| crystal | space group | system | theory | remark | result | measured |
|---|---|---|---|---|---|---|
| La3AlB | Pm-3m | - | PW91 | - | density of states within about 0.2 eV of the Fermi level 1.037 states/eV per atom | - |
| CuBiSe$_{2}$ | Pmmn, orthorhombic | - | PBE+D3(BJ) | - | density of states within about 0.2 eV of the Fermi level 0.212 states/eV per atom | - |
| CuGaF4 | R-3m | - | DFT (PBEsol) | doubtful | density of states within about 0.2 eV of the Fermi level 0.317 states/eV per atom; spin polarisation near the Fermi level -60.68 % | - |
| Ti$_{2}$NbN$_{3}$ | Immm, orthorhombic | - | vdW-DF-cx | - | density of states within about 0.2 eV of the Fermi level 0.422 states/eV per atom | - |
| HfVTiN$_{3}$ | P3m1, trigonal | lattice parameters set to HfZrTiN$_{3}$ values | DFT (PBE) | - | density of states within about 0.2 eV of the Fermi level 0.560 states/eV per atom | - |
| WC-type niobium mononitride | P-6m2, hexagonal | - | DFT (PBEsol) | - | density of states within about 0.2 eV of the Fermi level 0.118 states/eV per atom; Drude plasma energy (mean over directions) 1.656 eV; Drude plasma energy (in the basal plane) 1.764 eV; resistivity times mean free path, ρλ (mean over directions) 56.90 10⁻¹⁶ Ω m²; resistivity times mean free path, ρλ (in the basal plane) 51.02 10⁻¹⁶ Ω m²; resistivity times mean free path, ρλ (along c) 73.96 10⁻¹⁶ Ω m² | NbN (Fm-3m): plasma energy 10.6 eV (film, ellipsometry) |
| ordered Ta$_{0.25}$Nb$_{0.75}$N | R-3m, rhombohedral | under 8 GPa | DFT (PBE) | - | density of states within about 0.2 eV of the Fermi level 0.442 states/eV per atom | - |
| CuFeP | P-62m, hexagonal | - | vdW-DF | - | density of states within about 0.2 eV of the Fermi level 0.519 states/eV per atom; spin polarisation near the Fermi level 0.52 %; largest spin moment on one atom 2.029 μB | - |
| palladium silicide | P6$_{3}$/mmc, hexagonal | lattice parameters set to Ni$_{2}$Si values | DFT (PBEsol) | - | density of states within about 0.2 eV of the Fermi level 0.323 states/eV per atom | - |
| ScVMo$_{2}$ | P2/m, monoclinic | +3% equibiaxial strain in (010) | optB88-vdW | - | density of states within about 0.2 eV of the Fermi level 1.012 states/eV per atom; mean Fermi velocity 3.750 10⁵ m/s | - |
| TaNb2CN2 | Cm | - | DFT (r2SCAN) | - | density of states within about 0.2 eV of the Fermi level 0.451 states/eV per atom | - |
| BaNbPt$_{4}$ | F-43m, cubic | lattice parameters set to BaZrPt$_{4}$ values | DFT (PBEsol) | - | density of states within about 0.2 eV of the Fermi level 1.198 states/eV per atom | - |
| W$_{6}$Mo | Fmmm, orthorhombic | - | DFT (PBE) | - | density of states within about 0.2 eV of the Fermi level 0.461 states/eV per atom | - |
| Fe$_{6}$PdPt | P4/mmm, tetragonal | - | DFT (PBEsol) | - | density of states within about 0.2 eV of the Fermi level 1.080 states/eV per atom; spin polarisation near the Fermi level -56.88 %; largest spin moment on one atom 2.664 μB | - |
| CoNi$_{2}$Al$_{6}$ | I4/mmm, tetragonal | - | DFT (PBEsol) | - | density of states within about 0.2 eV of the Fermi level 0.539 states/eV per atom | - |
| Sb$_{2}$RuCoO$_{6}$ | P4mm, tetragonal | under 1 GPa | DFT (LDA) | doubtful: it relaxed to a cell whose proportions differ from the given one's by over 8% | density of states within about 0.2 eV of the Fermi level 0.548 states/eV per atom; largest spin moment on one atom 0.001 μB | - |
| NbSiC$_{2}$ | P6$_{3}$mc, hexagonal | - | WC | - | density of states within about 0.2 eV of the Fermi level 0.431 states/eV per atom | - |
| IrCu$_{2}$NiAl$_{4}$ | Pmm2, orthorhombic | - | DFT (PBEsol) | - | density of states within about 0.2 eV of the Fermi level 0.327 states/eV per atom | - |
| TiNbC$_{2}$ | R-3m, rhombohedral | - | DFT (r2SCAN) | - | density of states within about 0.2 eV of the Fermi level 0.305 states/eV per atom; mean Fermi velocity 6.452 10⁵ m/s | - |
| Ti$_{2}$NbTa$_{2}$C$_{5}$ | R3m, rhombohedral | - | DFT (LDA) | - | density of states within about 0.2 eV of the Fermi level 0.304 states/eV per atom | - |
| germanium monotelluride | F-43m, cubic | - | DFT (LDA) | - | density of states within about 0.2 eV of the Fermi level 0.176 states/eV per atom; mean Fermi velocity 3.374 10⁵ m/s | - |
| Ti$_{4}$GaC$_{2}$Bi | P-6m2, hexagonal | [0001] axis strained uniaxially by +0.75% | DFT (PBEsol) | - | density of states within about 0.2 eV of the Fermi level 0.479 states/eV per atom | - |
| L11 PtPd | R-3m, rhombohedral | - | DFT (PBE) | - | density of states within about 0.2 eV of the Fermi level 1.932 states/eV per atom; mean Fermi velocity 3.325 10⁵ m/s | - |
| nickel monosulfide | Fm-3m, cubic | - | DFT (PBE) | - | density of states within about 0.2 eV of the Fermi level 0.716 states/eV per atom; mean Fermi velocity 6.591 10⁵ m/s; shear modulus (Hill average) 51.82 GPa; Young's modulus (Hill average) 137.5 GPa; elastic constant C11 259.8 GPa; elastic constant C12 69.03 GPa | - |
| SrCo$_{2}$As$_{2}$ | I4/mmm, tetragonal | - | DFT (PBE) | - | density of states within about 0.2 eV of the Fermi level 0.649 states/eV per atom; spin polarisation near the Fermi level 25.16 %; largest spin moment on one atom 0.517 μB; Drude plasma energy (mean over directions) 3.847 eV; Drude plasma energy (in the basal plane) 4.194 eV; Drude plasma energy (along c) 3.036 eV | - |
| Fe$_{6}$GaSb | P-6m2, hexagonal | spin-polarized, FM | DFT (r2SCAN) | - | density of states within about 0.2 eV of the Fermi level 0.531 states/eV per atom; spin polarisation near the Fermi level -38.20 %; largest spin moment on one atom 2.681 μB | - |
| Sr$_{2}$TiNbO$_{6}$ | P4/mmm, tetragonal | ε$_{biax}$ = +1.6% in the (100) plane, all other strains zero | DFT (r2SCAN) | - | density of states within about 0.2 eV of the Fermi level 0.215 states/eV per atom | - |
| In$_{2}$Al$_{2}$O$_{3}$S$_{3}$ | R3, rhombohedral | under 5 GPa | DFT (r2SCAN) | - | density of states within about 0.2 eV of the Fermi level 0.128 states/eV per atom | - |
| AuLi$_{3}$ | P4/mmm, tetragonal | - | rSCAN | doubtful | density of states within about 0.2 eV of the Fermi level 0.312 states/eV per atom; mean Fermi velocity 8.956 10⁵ m/s | - |
| Nb$_{3}$Co$_{2}$NiSi$_{3}$ | P3m1, trigonal | lattice parameters set to V$_{3}$Co$_{2}$NiSi$_{3}$ values | DFT (PBE) | - | density of states within about 0.2 eV of the Fermi level 0.510 states/eV per atom | - |
| tungsten triselenide | P4/nmm, tetragonal | - | WC | doubtful | density of states within about 0.2 eV of the Fermi level 0.304 states/eV per atom | - |
| Ti2MoCN2 | Imm2 | on the lattice of Ti2HfCN2 | DFT (PBEsol) | - | density of states within about 0.2 eV of the Fermi level 0.440 states/eV per atom | - |